DFT results

At the r2SCAN+rVV10 level, YPS4 in #142 shows a V/N of 22 Å³ per atom. In experiments on it, the volume is 22.47 Å³/atom (diffraction).